compound, symmetry, system, method, remark, result, lab value
GaAl5P6, Pmm2, -, GGA-PBE, -, formation energy -0.59 eV/atom, -
yttrium tantalate (YTaO4), I-4m2, "(100) surface, 4.0 Å film", GGA-PBEsol, -, calculated smallest direct gap 4.735 eV, bulk YTaO4 (C2/c): band gap 5.0 eV (transmittance)
ordered Sc0.6In0.4N, C2/m, -, HSE06, -, calculated band gap 2.56 eV, -
CrMnAs2, -, "(010) film, about 12 Å thick (on the ordered crystal's own axes)", GGA-PBE, -, work function 3.78 eV, -
ordered W0.75Mo0.25, P2/m, "neutral missing W atom (site 2 of 2), 32-atom cell", GGA-PBEsol, -, density of states within about 0.4 eV of the Fermi level 0.529 states/eV per atom, -
CuAu-I ordered InGaAs2, P-4m2, "Se substituting for As, 1 in 16", PBEsol+D3(BJ), doubtful: it includes the strain energy of another functional's geometry, substitution energy 0.10 eV, -
(10-10)-oriented ordered Hf0.5Zr0.5N surface, R-3m, 5.5 Å film, GGA-PBEsol, -, density of states within about 0.2 eV of the Fermi level 0.444 states/eV per atom, -
(010)-oriented ordered Sn0.5Si0.5O2 surface, P21212, 9.8 Å film, r²SCAN, -, mean distance to the nearest neighbour 1.759 Å; distance between the film's outermost nuclei 9.325 Å; shortest distance between two atoms 1.620 Å, -
W3V2, C2/m, -, PET-OMat-S (machine-learned potential), -, formation energy -0.06 eV/atom, -
In6Al2Sb5As3, C2, -, GGA-PBE, -, mean distance from Sb to its 4 nearest neighbours 2.810 Å; mean distance from As to its 4 nearest neighbours 2.667 Å, -
ruthenium diboride (RuB2), Pmmn, "(100) surface, 4.3 Å film", GGA-PBEsol, doubtful, density of states within about 0.2 eV of the Fermi level 0.461 states/eV per atom, -
SnInAuPd2, P3m1, -, r²SCAN, -, lattice constant a 4.459 Å; lattice constant c 5.609 Å, -
Hf4SnSrBa2O12, I4/mmm, -, GGA-PBE, doubtful: the cell and its end members may not have kept one structure, energy of mixing from BaSrHf2O6 and BaSnHf2O6 in the P4/mmm structure -0.824 meV/atom, -
(100)-oriented Pb2Ru surface, P42/mnm, 10.1 Å film, GGA-PBEsol, -, surface energy 1.04 J/m2, -
Na2LaLuO4, I-4m2, -, GGA-PBEsol, -, hole mass (harmonic mean over directions) 1.024 m_e, -
In2Al2PAs3, Pm, -, revPBE, -, calculated band gap 0.99 eV, -
(010)-oriented Mo2VGeSi5 surface, Cm, 6.8 Å film, GGA-PBEsol, -, density of states within about 0.2 eV of the Fermi level 0.731 states/eV per atom; spin polarisation near the Fermi level -5.78 %; largest spin moment on one atom 0.965 μB, -
ordered Ge0.1Si0.9, Cm, "neutral Ge on the Si site (site 7 of 9), 30-atom cell, Si-rich", r²SCAN+rVV10, doubtful: it includes the strain energy of another functional's geometry, formation energy -0.10 eV, -
TiTaAl2, P2/m, -, GGA-PBE, -, density of states within about 0.4 eV of the Fermi level 0.882 states/eV per atom, -
Mo2MnMgN4, P-3m1, "Cu atom occupying a Mg lattice site, 1 in 4", HSE06, -, largest spin moment on one atom 3.738 μB, -
InBi2Sb3Te9, Cm, "free-standing 2D crystal, 2 layers", PBE+D3(BJ), doubtful, electron affinity 4.62 eV, -
(110)-oriented zinc-blende gallium(III) phosphide surface, -, 11.7 Å film, GGA-PBE, -, electron affinity 4.12 eV, "electron affinity 3.45 eV (single crystal, (110) face, cleaved surface, approximate preliminary value, photoemission)"
W2Mo2Se6TeS, -, sheet, LDA, doubtful, electron affinity 3.89 eV, -
Zn2CdO3, P31m, -, MACE-MPA-0 (machine-learned potential), -, volume 13.8 Å³/atom, -
HfO2, Pca21, "(010) surface, 5.0 Å film", HSE06@PBE, -, electron affinity 3.07 eV, HfO2 (phase not stated): electron affinity 2.7 eV
ordered In0.2Al0.8Sb, Cm, "Cd atom occupying an Al lattice site (site 3 of 4), 1 in 12", PET-OMat-S (machine-learned potential), -, substitution energy 0.47 eV, -
VTi2Zr2N5, Imm2, -, GGA-PBE, -, density of states within about 0.4 eV of the Fermi level 0.482 states/eV per atom; spin polarisation near the Fermi level 13.76 %; largest spin moment on one atom 1.088 μB, -
zinc-blende ZnSe, F-43m, "(110) surface, 12.2 Å film", LDA+U, -, calculated band gap 1.67 eV, bulk ZnSe (F-43m): band gap 2.7 eV (bulk)
Sb4SeS2Te3, P1, -, PBE+D3(BJ), doubtful: the gap is so narrow that the bands may be inverted, mean electron effective mass 0.18 m_e, -
dibarium nitride (Ba2N), R-3m, "(11-20) surface, 5.9 Å film", r²SCAN, -, density of states within about 0.2 eV of the Fermi level 0.596 states/eV per atom, -
Cu3NiAl4, Im-3m, -, LDA, doubtful: it includes the strain energy of another functional's geometry, energy of mixing from NiAl and CuAl in the Pm-3m structure -29.07 meV/atom, -
(11-20)-oriented PtCoSi4 surface, R-3m, 5.8 Å film, GGA-PBE, -, work function 4.87 eV, -